A (110) slab of Hf2ZrCoCu2Al3 (space group Amm2, orthorhombic) (7.5 Å film) was studied in DFT-r2SCAN, where its density of states within about 0.2 eV of the Fermi level equals 0.834 states/eV per atom.
A (010) slab of GeSi5 (space group P21/m, monoclinic) (5.8 Å film, hydrogen-capped) was studied in HSE03, where its computed smallest direct gap equals 1.984 eV.
Pb2SnMgTeS3 (space group P-1, triclinic) was studied in PET-OMAD-S (machine-learned potential), where its volume equals 25 Å³ per atom.
A F atom occupying an O lattice site (FO) (site 7 of 8) in Ca2Ru3O8 (space group P1, triclinic) (1 in 16) was studied in DFT-r2SCAN, where its lattice constant a equals 4.975 Å, its lattice constant b equals 6.239 Å, its lattice constant c equals 6.344 Å, its mean distance from the doped site to its 2 nearest neighbours equals 2.122 Å and its change in volume per atom equals 0.636 %.
Fe3Co6Ni2Pd4 (space group Cm, monoclinic) was studied in EAM (force field), where its shear modulus (Hill average) equals 51.10 GPa, its Young's modulus (Hill average) equals 138.6 GPa, its highest zone-centre vibration of the computed cell equals 271.3 cm⁻¹, its Poisson's ratio (Hill average) equals 0.356, its longitudinal speed of sound in a polycrystal equals 4.893 km/s and its transverse speed of sound in a polycrystal equals 2.316 km/s.
The (001) surface of YbPtGe (space group Pnma) (14.9 Å film) was studied in DFT-r2SCAN (remark: doubtful), where its density of states within about 0.2 eV of the Fermi level equals 2.162 states/eV per atom.
Within MS0, MgMnPd6 (space group I4mm, tetragonal) is found to have a density of states within about 0.4 eV of the Fermi level of 0.695 states/eV per atom, a spin polarisation near the Fermi level of -12.42 % and a largest spin moment on one atom of 4.177 μB.
Within DFT (LDA), the (10-10) surface of Mg4Rh2Ag3 (space group P-3m1) (7.7 Å film) is found to have a work function of 3.8 eV.
Within PBEsol+DMFT, a Bi atom occupying a Te lattice site (BiTe) in MoSTe (space group P-6m2, hexagonal) (1 in 8) is found to have a largest lasting moment of a d shell in the paramagnet of 0.137 μB and a largest instantaneous moment of a d shell of 1.782 μB.
Within DFT-r2SCAN, Sn substituting for Nb in LiNbO2 (space group P63/mmc) (1 in 8) (remark: doubtful: the moment doesn't fit the electron count, so bands are partly filled on this k-mesh) is found to have a net spin moment of the cell of 0.875 μB and a largest spin moment on one atom of 0.069 μB.
Zr3Co3Zn2Hg (space group Amm2, orthorhombic) was studied in WC, where its computed band gap equals 0.0 eV.
Within HSE12s, a (100) slab of IrRh2Co4 (space group C2/m, monoclinic) (8.5 Å film) is found to have a density of states within about 0.2 eV of the Fermi level of 0.359 states/eV per atom, a spin polarisation near the Fermi level of -30.04 % and a largest spin moment on one atom of 2.518 μB.
InSb5Se4Te5 (space group Cm, monoclinic) was studied in MACE-MPA-0+D3(BJ) (machine-learned potential), where its volume equals 29 Å³ per atom.
Within rev-vdW-DF2, WSSe (space group Pnma, orthorhombic) is found to have a computed smallest direct gap of 1.401 eV. Measurements on WSSe (alloy, P63/mmc) find an optical gap of 1.77 eV (1 layer, micro-photoluminescence peak).
Ta2CrS6 (space group C2/m, monoclinic) was studied in DFT-PBEsol, where its density of states within about 0.2 eV of the Fermi level equals 0.280 states/eV per atom, its spin polarisation near the Fermi level equals -48.35 % and its largest spin moment on one atom equals 2.840 μB.
ordered ZnS0.25Se0.75 (space group Cm, monoclinic) was studied in DFT-HSE06, where its computed widest gap near the Fermi level equals 2.544 eV and its computed gap between filled and empty levels equals 2.544 eV.
Within DFT-HSE06, a (001) slab of Pt3Sn2 (space group Pnma, orthorhombic) (8.8 Å film) is found to have a computed band gap of 0.0 eV.
Within r2SCAN+rVV10, S substituting for O in delafossite YCuO2 (space group R-3m) (1 in 26) is found to have a substitution energy of 2.8 eV.
Within r2SCAN+SOC, the (101) surface of Ti5ZnSb2 (space group I4/mcm) (9.2 Å film) (remark: doubtful: it includes the strain energy of another functional's geometry) is found to have a surface energy of 1.6 J/m².
Within DFT-HSE06, MgZn3S3Se (space group P3m1, trigonal) is found to have a computed band gap of 2.8 eV.
Within DFT-r2SCAN, FeNbF6 (space group Fm-3m, cubic) (remark: doubtful: the run may have ended in a false, metastable or unconverged electronic or spin state) is found to have a density of states within about 0.4 eV of the Fermi level of 0.567 states/eV per atom and a spin polarisation near the Fermi level of -100 %.
A (110) slab of FrAt (space group Pm-3m, cubic) (9.9 Å film) was studied in DFT-r2SCAN, where its ionization potential equals 4.9 eV.
The (010) surface of HfGa2 (space group Cmmm) (12.7 Å film) was studied in TM, where its work function equals 4.0 eV.
Within DFT-HSE06, a neutral N monovacancy (VN) (4-fold site) in Li3H3N2 (space group Pm, monoclinic) (32-atom cell, from the pure elements) (remark: doubtful: it includes the strain energy of another functional's geometry) is found to have a formation energy of 3.5 eV.